We ran r2SCAN+U on rutile manganese(II) fluoride and found that its largest local moment is 4.26 μB, its volume magnetization μ$_{0M}$ is 0.00 T and its energy change from FM to the most stable non-FM ordering is -18 meV per magnetic atom. In experiments on MnF2 (P42/mnm), the ordered moment is 5 μB (rutile, for Mn).
When Hg (P6/mmm) (no spin) is calculated with r²SCAN, the mass density is 12.62 g/cm³, the crystal binding energy relative to isolated atoms is 0.47 eV per atom and the N(E$_F$) is 0.274 per eV per atom. Experiment gives Hg (solid, R-3m) a density of 14.193 g/cm³ (234.35 K) and a cohesive energy of 65 kJ/mol (0 K).
When AgScTi2Te6 (P-31m) is calculated with PBEsol, Reuss's bound at 300 K, the bulk modulus in the Reuss approximation at room temperature calculated with the PBEsol functional is 41 GPa.
We ran r²SCAN on NaBaNiH$_3$ (sodium barium nickel hydride) (P6$_3$/mmc) and found that its magnetization M is 0.00 Bohr magnetons per atom.
We ran r2SCAN+rVV10 on Tl$_2$CuTaSe$_4$ (thallium copper tantalum selenide) (Fddd) and found that its mass density is 7.20 g/cm³, its energy relative to the most stable decomposition products is 15 meV atom⁻¹ and its crystal binding energy relative to isolated atoms is 4.12 eV per atom.
When RbNiMoF$_6$ (rubidium nickel molybdenum fluoride) (F$\bar{4}$3m) is calculated with r2SCANh, the enthalpy of formation is -2.73 eV per atom.
When thallium oxychloride (R$\bar{3}$m) is calculated with r2SCAN+rVV10, the enthalpy of formation is -0.89 eV per atom.
We ran r2SCAN+rVV10 on AgCuBr2 (P-42m) and found that its mass density is 5.79 g/cm³, its energy relative to the most stable decomposition products is 74 meV atom⁻¹ and its crystal binding energy relative to isolated atoms is 2.89 eV per atom.
We ran HSE on AgZnAs (silver zinc arsenide) (F$\bar{4}$3m) and found that its calculated bandgap is 0.00 eV.
When FeScTa$_2$O$_8$ (iron scandium tantalum oxide) (P2/m) is calculated with r2SCAN+U, the enthalpy of formation is -3.04 eV per atom.
We ran r²SCAN on InAlF$_6$ (indium aluminum fluoride) (Imma) and found that its enthalpy of formation is -3.31 eV per atom.
We ran GGA-PBEsol on NiAs-type titanium monotelluride (P6$_3$/mmc) and found that its enthalpy of formation is -0.69 eV per atom.
We ran r²SCAN on Ba$_2$BiPaO$_6$ (barium bismuth protactinium oxide) (Fm$\bar{3}$m) and found that its enthalpy of formation is -2.91 eV per atom.
When Co$_5$O$_8$ (cobalt oxide) (Imm2) is calculated with r2SCAN+U, the mass density is 5.44 g/cm³ and the energy relative to the most stable decomposition products is 101 meV atom⁻¹.
We ran GGA-PBE on titanium disulfide (Pa$\bar{3}$) and found that its mean atomic volume is 18.1 Å3/atom. Experiment gives TiS2 (C2/m) a volume of 39.12 Å³/atom (diffraction).
We ran r²SCAN on K$_4$Au$_2$O (potassium gold oxide) (P$\bar{6}$2m) and found that its magnetization M is 0.00 Bohr magnetons per atom.